Simulation summary

DFT-PBE gives 4H-ZnS (biaxially strained by +1.5% in the (0001) plane) an effective mass of electrons of 0.17 m_e. Experimentally, unstrained ZnS (phase not stated) has an electron mass of 0.28 m_e (300 K). DFT-PBEsol gives Pt4MgPb (#187) (10 GPa) an a of 4.458 Å, a c of 5.518 Å, a mass per unit volume of 17.69 g/cm^3, a mean distance to the closest neighbouring atom of 2.606 Å and an average distance from the Pt site to the atoms in its nearest-neighbour shell of 2.853 Å. DFT-PBEsol gives hexagonal CrTe (remark: not the ground state) a D(E) averaged from about 0.2 eV below to about 0.2 eV above E_F of 1.202 states/eV per atom, a mean carrier speed at the Fermi energy of 3.020 10⁵ m/s and a highest spin moment of any atom of 3.638 Bohr magnetons. In the lab, CrTe (P63/mmc) shows an ordered moment of 2.45 μB (NiAs type, for Cr). DFT-r2SCAN gives CoCu2Sn (P4mm) (remark: doubtful: it includes the strain energy of another functional's geometry) a heat of formation of 0.2 eV per atom. DFT-r2SCAN predicts that AlNO4 (#152) (applied [0001]–[1-100] shear of +4.5%) has a calculated band gap of 6.3 eV. DFT (LDA) predicts that BaSrTi2O6 (Imm2) (remark: doubtful: it includes the strain energy of another functional's geometry) has a heat of formation of -3.5 eV per atom. rigid-ion Morse (force field) predicts that ZrO2 (Pca21) (-1.5% uniaxial strain along [010]) has a ΔE vs. the undeformed cell of 3.289 meV atom⁻¹ and a σ (uniaxial, tension positive) of -6.079 GPa. DFT (LDA) predicts that TiReS3Se (#156) (biaxially strained by -2% in the (0001) plane) (remark: doubtful) has a D(E) averaged from about 0.4 eV below to about 0.4 eV above E_F of 0.614 states/eV per atom. rigid-ion Morse (force field) predicts that NiTiO3 (R3c) (+2% biaxial strain in the (0001) plane) has an average volume per atom of 10 Å³ per atom. Experiment gives unstrained NiTiO3 (R-3) a volume of 10.11 Å³/atom (diffraction). DFT-PBEsol gives Ni3Ag3Sn2 (Pm) (-0.8% uniaxial strain along [100]) an a of 5.182 Å, a lattice constant b of 4.345 Å, a c of 5.462 Å, a mass per unit volume of 9.967 g/cm^3, a mean distance to the closest neighbouring atom of 2.591 Å and a d_min(Ni–first shell) of 2.511 Å. DFT-PBE predicts that YNi2Ge2 (#139) has a D(E) averaged from about 0.2 eV below to about 0.2 eV above E_F of 0.679 states/eV per atom. AM05 predicts that Sb2RuFeO6 (Pmm2) (remark: doubtful) has a D(E) averaged from about 0.2 eV below to about 0.2 eV above E_F of 0.545 states/eV per atom, a spin polarization near the Fermi level of -17.41 % and a highest spin moment of any atom of 3.520 Bohr magnetons.